| Compound | Symmetry | Case | Functional | Remark | Result | observed |
|---|---|---|---|---|---|---|
| NbMoN2 | #164 | - | MACE-MPA-0 (machine-learned potential) | - | shear modulus (Hill average) 176.3 GPa; Young's modulus (Hill average) 458.8 GPa; elastic constant C11 599.0 GPa; elastic constant C12 274.8 GPa; elastic constant C13 221.6 GPa; elastic constant C33 848.3 GPa | - |
| low cristobalite (silica) | - | - | DFT-PBE | doubtful: it includes the strain energy of another functional's geometry | energy relative to the Ima2 structure -4.05 meV/atom | - |
| AgBiO2 | #15 | - | DFT-r2SCAN | - | lowest optical phonon at the zone centre (negative if imaginary) 38.21 cm⁻¹ | - |
| Zr3Ge3N8 | #44 | +2% uniaxial strain parallel to [001] | MACE-MPA-0 (machine-learned potential) | - | volume 12.5 Å³ per atom | - |
| magnesium silicon nitride | #160 | lattice parameters set to MgGeN2 values | PBE+D3(BJ) | - | shear modulus (Hill average) 63.83 GPa; Young's modulus (Hill average) 154.6 GPa; elastic constant C11 187.9 GPa; elastic constant C12 62.10 GPa; elastic constant C13 16.80 GPa | unstrained MgSiN2 (Pna21): shear modulus 113 GPa (powder), Young's modulus 281 GPa (ceramic) |
| SrSnNCl | #160 | - | DFT-PBEsol | - | formation energy -0.97 eV per atom | - |
| NbOTe | - | two-dimensional structure, lattice parameters set to NbOSe values | PW91 | doubtful | work function 4.25 eV | - |
| Na2Mg2CS | P4mm | - | WC | - | volume 18.4 Å³ per atom | - |
| ordered Cd0.75Hg0.25S | #156 | -1% uniaxial strain parallel to [11-20] | PBE0@PBE | - | computed smallest direct gap 2.153 eV | - |
| Ni3Fe | #59 | - | DFT-PBEsol | - | formation energy -0.07 eV per atom | - |
| NiPd | #221 | external pressure of 1.5 GPa | DFT-PBEsol | - | volume 12.5 Å³ per atom | - |
| TiWO5 | #31 | - | PET-OMat-S (machine-learned potential) | without LO-TO splitting | highest zone-center phonon 942 cm⁻¹ | - |